According to BLYP, HfMnRhGe (F-43m) (remark: doubtful: differences from other cells or methods may come from unequal k-meshes, smearings or other settings) has a bulk modulus of 164 GPa. According to MACE-MPA-0 (machine-learned potential), Ni₂Cr₂C (R-3m) has a bulk modulus of 178 GPa. At the r²SCAN level, ordered La₄WTe₂Se₀.₅S₀.₅ (C2/m) shows a bulk modulus of 55 GPa. According to HSE, Li3AcAs2 (P-3m1) has a bulk modulus of 51 GPa. At the GGA-PBEsol level, CsGeBiI₆ (P-31c) shows a bulk modulus of 9 GPa. At the PET-OMAD-S+D3(BJ) (machine-learned potential) level, ordered Sb₂SSe₁.₅Te₀.₅ (Pm) shows a bulk modulus of 44 GPa. At the GGA-PBEsol level, LaNiO2 (P4/mmm) shows a bulk modulus of 169 GPa. At the MACE-MPA-0 (machine-learned potential) level, IrIn₃O₆ (R-3) shows a bulk modulus of 136 GPa. According to GGA-PBEsol, Sn₂AuCu₉ (P4/mmm) (in the Pd₉AuSn₂ lattice) has a bulk modulus of 55 GPa. According to SevenNet-0 (machine-learned potential), Zn₂PbSeTe₂ (P3m1) has a bulk modulus of 36 GPa. According to PET-OMAD-S (machine-learned potential), ordered WAl₀.₅In₀.₅S₄ (Cm) has a bulk modulus of 55 GPa. Measurements on SiO2 (rutile-type (stishovite), P42/mnm) find a bulk modulus of 309.9 GPa (300 K, X-ray diffraction in diamond anvil cell). At the GGA-PBEsol level, seifertite (SiO₂) shows a bulk modulus of 309 GPa. At the PET-OMAD-S (machine-learned potential) level, AgAlZrSe4 (I-4) shows a bulk modulus of 24 GPa. At the r²SCAN level, Pd₃ScCd₂ (P4/mmm) (in the Mg₂ScPd₃ lattice) shows a bulk modulus of 153 GPa. According to PET-MAD-S 1.6 (machine-learned potential), HgPd₇ (Fm-3m) has a bulk modulus of 159 GPa. At the PET-OMat-S (machine-learned potential) level, Mg4Pt3In (P4/mmm) shows a bulk modulus of 96 GPa. At the PET-OMat-S (machine-learned potential) level, SnScGd (I4/mmm) shows a bulk modulus of 54 GPa. At the r²SCAN level, Nb4AlGeC2 (P-6m2) shows a bulk modulus of 189 GPa. At the GGA-PBEsol level, In₂Au₃Pd₂ (C2/m) shows a bulk modulus of 146 GPa. At the GGA-PBEsol level, Bi₂BaO₆ (P-31m) shows a bulk modulus of 75 GPa. According to PET-OMat-S (machine-learned potential), Ga₂Cu₃Ni₃ (Pmmm) has a bulk modulus of 155 GPa. At the PET-OMat-S (machine-learned potential) level, Ga₇P₆Sb (R3m) shows a bulk modulus of 68 GPa. At the r²SCAN level, Cd₅MgS₄Te₂ (P3m1) shows a bulk modulus of 52 GPa. Measurements on GaP (zinc blende, F-43m) find a bulk modulus of 87.5 GPa (single crystal, single-crystal XRD in diamond anvil cell). According to PET-OMAD-S (machine-learned potential), GaP (Pa-3) has a bulk modulus of 76 GPa.